| Formula | Space group | Case | Method | Remark | Result | measured |
|---|---|---|---|---|---|---|
| HAlO2 | Pa-3 | +2.4% uniaxial strain along [001], other dimensions held | DFT-LDA | - | orientationally averaged effective hole mass (harmonic average) 1.073 m0 | - |
| AlGa₂In₃Se₆ | - | 2D sheet, biaxial strain ε_∥ = +4.8% | rVV10 | - | orientationally averaged effective hole mass (harmonic average) 1.483 m0; ΔE vs. the undeformed cell 31.55 meV/atom; average in-plane stress σ_2D (+ tensile, − compressive) 2.775 N/m | - |
| Sr2ZrSnO6 | I4/m | +1.5% biaxial strain in the (001) plane, other dimensions held | r²SCAN | doubtful | orientationally averaged effective hole mass (harmonic average) 2.151 m0 | - |
| Pb2ZrHfO6 | Cm | - | GGA-PBEsol | doubtful | orientationally averaged effective hole mass (harmonic average) 0.925 m0 | - |
| rhombohedral BiNaS₂ | R3̄m | +0.8% equibiaxial strain in (0001) | GGA-PBE | doubtful | orientationally averaged effective hole mass (harmonic average) 0.839 m0 | - |
| BiSbSe₃ | - | 2D sheet, biaxial strain ε_∥ = +2.4% | GGA-PBE | doubtful | orientationally averaged effective hole mass (harmonic average) 0.969 m0 | - |
| monoclinic ordered CdSe₀.₄Te₀.₆ | Cm | - | GGA-PBEsol | - | orientationally averaged effective hole mass (harmonic average) 0.129 m0 | - |
| rhombohedral MoS₂ | - | +1.5% [0001]/[112̄0] shear strain | GFN1-xTB (tight binding) | doubtful: it relaxed to a cell whose proportions differ from the given one's by over 8% | orientationally averaged effective hole mass (harmonic average) 0.991 m0; ΔE vs. the undeformed cell 0.115 meV/atom; shear stress component 0.134 GPa | unstrained MoS2 (2H, P63/mmc): hole mass = 0.8 m_e (in the basal plane, 20 K, ARPES) |
| tetragonal C₄CdN₄S₄Zn | I4̄ | uniaxially strained by +2.4% along [001] | GGA-PBEsol | - | orientationally averaged effective hole mass (harmonic average) 4.629 m0; ΔE vs. the undeformed cell -0.078 meV/atom; longitudinal stress in uniaxial tension (+) or compression (−) 0.048 GPa | - |
| hexagonal CdS | - | +4.5% [0001]/[11̄00] shear strain | GGA-PBEsol | - | orientationally averaged effective hole mass (harmonic average) 0.321 m0; ΔE vs. the undeformed cell 2.345 meV/atom; shear stress component 0.678 GPa | unstrained CdS (wurtzite, P63mc): hole mass = 0.8 m_e |
| monoclinic LaNa₂O₄Y | C2/m | - | r²SCAN | - | orientationally averaged effective hole mass (harmonic average) 1.525 m0 | - |
| 1:2 ordered perovskite Ba₃MgNb₂O₉ | - | P = 7.5 GPa | r²SCAN | doubtful | orientationally averaged effective hole mass (harmonic average) 1.249 m0 | - |
| tetragonal Ge₃Ru₂ | - | - | mBJ | - | orientationally averaged effective hole mass (harmonic average) 0.258 m0 | - |
| InS | - | 2D sheet, biaxial strain ε_∥ = +0.5% | DFT-LDA | - | orientationally averaged effective hole mass (harmonic average) 0.521 m0; ΔE vs. the undeformed cell 0.257 meV/atom; average in-plane stress σ_2D (+ tensile, − compressive) 0.199 N/m | - |
| ScInN2 | R-3m | - | GGA-PBE | - | orientationally averaged effective hole mass (harmonic average) 0.418 m0 | - |
| Pb2BiTaO6 | Pmm2 | at 1.5 GPa | GGA-PBE | doubtful | orientationally averaged effective hole mass (harmonic average) 1.399 m0 | - |